Computed values

cubic Ti₃InN₄ in Pm-3m
functional: PBE+rVV10L
average volume per atom: 10.5 Å^3/atom

orthorhombic Li₈SiGeO₈ in Amm2, ε_[010] = +0.8%, uniaxial
functional: DFT-PBEsol
average volume per atom: 9.3 Å^3/atom

c-BN, ε_[111] = +1.5%, uniaxial
functional: PBE+D4
average volume per atom: 5.9 Å^3/atom
experimental value: unstrained BN (F-43m): volume 5.91 Å³/atom (diffraction)

rhombohedral TiSiC₂ in R3m
functional: DFT-PBE
average volume per atom: 11.8 Å^3/atom

TlSe-type In₀.₅Ga₀.₅Se in I4/mcm, under biaxial strain of +0.75% in the (110) plane
functional: PET-OMat-S (machine-learned potential)
average volume per atom: 27.1 Å^3/atom

B2 PdAl, under biaxial strain of +1% in the (110) plane
functional: MACE-MPA-0 (machine-learned potential)
average volume per atom: 14.5 Å^3/atom

tetragonal Sr₂TiIrO₆ in P4/mmm
functional: DFT-r2SCAN
average volume per atom: 12.2 Å^3/atom

tetragonal TaCoAl₂ in I4/mmm
functional: PET-OMat-S (machine-learned potential)
remark: not the ground state
average volume per atom: 14.8 Å^3/atom